DFT results

Q: What does DFT (r2SCAN) give for the (10-11) surface of Ir2Si (R-3m)?
A: The work function Φ is 4.88 eV.

Q: What does DFT (r2SCAN) give for Cu4GaTi3Ru4O24 (Immm)?
A: The largest atomic magnetic moment is 0.68 Bohr magnetons, the μ_0M_s is 0.00 T, the magnitude of the spin polarization at the Fermi level is 0.00 % and the energy advantage of parallel spin alignment over the best alternative arrangement is -10 meV per magnetic atom.

Q: What does HSE06+D3 give for CaHg₃Cd₃O₆(OH)Cl (P3̄m1)?
A: The magnetic moment per atom is 0.00 μB per atom.

Q: What does DFT (r2SCAN) give for a (112̄0)-oriented Ba₃NTe surface (P6₃/mmc)?
A: The work function Φ is 2.34 eV.

Task: estimate the DFT (r2SCAN) result for interstitial H in La3PdGa (Cmmm).
Answer: single-atom hydrogen binding energy in the host 1.04 eV, V(host + one H atom) − V(host) 8.2 Å3 and net cell magnetic moment change ΔM for one added H atom 0.00 Bohr magnetons

Experimentally, GeSe (Pnma) has a volume of 22.91 Å³/atom (diffraction).
Q: What does DFT (r2SCAN) give for alpha-GeSe (Pnma)?
A: The average volume per atom is 24.8 Å3/atom.

Q: What does DFT (r2SCAN) give for BaHgSe2 (Cmc21)?
A: The formation energy from the elements is -1.35 eV atom⁻¹.

Q: What does r2SCAN+rVV10 give for K₂Zn₇Sn₂As₈ (P4̄m2)?
A: The magnetic moment per atom is 0.00 μB per atom.